Relaxed structures from a DFT study of Zn on W's site in WO3 (P21/c)

They can include metastable forms and reference structures, such as a clean host or a free molecule. Learned potentials proposed many of the starting structures, and made any amorphous part.

A periodic cell (O48W15Zn, charge +1, net moment 3 μB), relaxed in DD-RSH-CAM with forces of up to 0.18 eV/Å left:
64
Lattice="0 -10.3897 0 10.5708 0 0.0118 5.0934 -5.1948 7.7434" pbc="T T T"
O 3.817 -6.751 0.011
O 4.12 -1.492 0.036
O 9.361 -6.647 0.106
O 9.82 -9.25 0.393
O 10.459 -9.955 1.077
O 5.065 -5.002 1.501
W 6.538 -4.047 1.603
O 2.626 -10.482 1.655
W 6.572 -9.049 1.692
O 7.733 -5.338 1.725
W 1.249 -3.888 1.671
O 7.89 -10.506 1.832
O 5.167 -10.212 1.826
O 10.374 -4.937 1.833
O 2.496 -5.213 1.869
O 10.709 -2.256 1.928
O 5.505 -7.553 1.964
O 2.916 -7.885 2.149
O 8.082 -7.922 2.101
O 2.739 -2.582 2.058
O 5.493 -2.457 2.099
W 4.056 -11.769 2.234
W 3.932 -6.506 2.172
W 9.061 -1.493 2.222
Zn 12.011 -9.006 2.322
O 10.712 -7.536 2.257
W 9.288 -6.555 2.256
O 8.032 -2.867 2.326
O 6.36 -4.256 3.739
O 6.521 -9.226 3.823
O 11.778 -3.934 3.823
O 3.989 -11.542 3.945
O 9.295 -11.48 3.885
O 4.056 -6.217 3.872
O 9.087 -6.204 3.946
O 11.599 -9.647 4.04
W 6.515 -3.89 5.404
O 7.755 -13.014 5.481
W 6.529 -9.022 5.536
O 13.024 -7.783 5.453
W 11.829 -3.807 5.542
W 11.752 -9.016 5.638
O 10.391 -13.065 5.736
O 13.106 -12.958 5.705
O 5.036 -7.938 5.672
O 10.341 -7.87 5.654
O 7.734 -7.714 5.689
O 13.101 -5.212 5.839
O 5.164 -13.174 5.854
O 7.842 -10.38 5.855
O 10.497 -5.232 5.933
O 5.288 -10.498 5.964
O 13.175 -10.367 6.046
W 14.44 -6.473 6.041
W 9.162 -11.636 6.082
W 14.466 -11.598 6.138
W 9.154 -6.389 6.092
O 5.236 -5.318 6.054
O 7.77 -5.129 6.11
O 10.489 -10.472 6.22
O 11.789 -14.147 7.723
O 6.455 -8.922 7.704
O 11.847 -8.756 7.69
O 14.222 -6.751 7.739

A periodic cell (O48W15Zn, net moment 2 μB), relaxed in DD-RSH-CAM with forces of up to 0.40 eV/Å left:
64
Lattice="0 -10.3897 0 10.5708 0 0.0118 5.0934 -5.1948 7.7434" pbc="T T T"
O 4.042 -1.467 0.045
O 9.336 -6.612 0.078
O 9.853 -9.205 0.349
O 10.478 -9.919 1.042
O 5.05 -5.033 1.475
W 6.46 -3.974 1.601
W 6.602 -9.087 1.684
W 1.302 -3.918 1.664
O 2.632 -10.533 1.834
O 7.99 -10.477 1.828
O 5.28 -10.277 1.825
O 2.466 -5.308 1.833
O 7.724 -5.271 1.771
O 10.373 -4.918 1.841
O 10.739 -2.26 1.925
O 5.498 -7.598 1.961
O 5.477 -2.473 2.042
O 8.067 -7.881 2.094
O 2.778 -2.751 2.095
W 3.879 -11.69 2.215
O 2.904 -7.884 2.176
O 10.676 -7.51 2.242
W 3.954 -6.537 2.167
W 9.104 -1.5 2.232
Zn 12.018 -9.019 2.314
W 9.255 -6.5 2.258
O 8.039 -2.837 2.323
O 6.332 -4.246 3.745
O 6.559 -9.229 3.825
O 11.773 -3.985 3.838
O 9.324 -11.495 3.906
O 4.078 -6.211 3.865
O 3.965 -11.559 3.952
O 11.546 -9.599 4.044
O 9.082 -6.189 3.97
O 13.013 -7.764 5.442
W 6.504 -3.874 5.402
O 7.746 -12.996 5.459
W 6.535 -9.028 5.538
W 11.742 -8.994 5.648
W 11.83 -3.82 5.553
O 10.39 -13.083 5.73
O 13.095 -12.955 5.693
O 5.034 -7.949 5.651
O 10.316 -7.863 5.685
O 7.718 -7.698 5.69
O 13.12 -5.213 5.845
O 5.154 -13.168 5.86
O 5.291 -10.498 5.94
O 7.855 -10.374 5.865
O 13.168 -10.348 6.008
W 14.452 -6.476 6.031
O 10.502 -5.243 5.967
W 9.17 -11.642 6.072
W 14.452 -11.584 6.109
W 9.137 -6.377 6.095
O 5.25 -5.322 6.051
O 7.77 -5.099 6.107
O 10.493 -10.483 6.222
O 11.82 -14.162 7.71
O 8.915 -11.99 7.738
O 6.467 -8.936 7.692
O 11.843 -8.759 7.665
O 14.246 -6.765 7.725
